First-principles data

* Mg-Mn-Ni compound MgMn4Ni5 (Cmmm): r2SCAN+rVV10 maximum local magnetic moment 3.55 Bohr magnetons, saturation magnetization 0.06 T, magnitude of the spin polarisation P at the Fermi energy 51 %, energetic preference for ferromagnetism over the lowest-lying alternative ordering -198 meV per magnetic atom
* bismuth orthoborate (R-3c): DFT-r2SCAN average volume per atom 13.1 Å3/atom; vs observed: BiBO3 (P21/c): volume 13.07 Å³/atom (diffraction)
* scandium rhodium platinum germanide (Sc2RhPtGe2) (Pnma): DFT-r2SCAN average volume per atom 17.2 Å3/atom
* MnCsPO4 (P-3): DFT-r2SCAN average volume per atom 17.4 Å3/atom
* ThAcPS3 (P21/m): DFT-r2SCAN shear elastic modulus 47 GPa, E 119 GPa
* Ba2H2O (P-3m1): r2SCAN+rVV10 enthalpy of formation -1.45 eV atom⁻¹
* cesium manganese telluride (Cs2Mn3Te4) (Ibam): DFT-PBE enthalpy of formation -0.59 eV atom⁻¹
* Al2Ti6CO (P4/mnc): DFT-r2SCAN total magnetic moment per atom 0.00 μB per atom
* CaSn2F6 (P-1): DFT-PBE average volume per atom 18.3 Å3/atom; vs observed: volume 16.73 Å³/atom (diffraction)
* lithium gold iodide (LiAuI4) (P-1): DFT-HSE06 enthalpy of formation -0.52 eV atom⁻¹
* LaAsO3 (Pnma): DFT-PBE density ρ 5.75 g cm⁻³, ΔE vs. competing phases 53 meV atom⁻¹, cohesive energy Ec 5.69 eV atom⁻¹
* calcium aluminum tantalum oxide (Ca2AlTaO6) (R-3): DFT-HSE06 total magnetic moment per atom 0.00 μB per atom